Computed values

BaCO3 (R32)
functional: SevenNet-l3i5 (machine-learned potential)
mean atomic volume: 17.6 Å3/atom
experiment: BaCO3 (Pnma): volume = 15.19 Å³/atom (diffraction)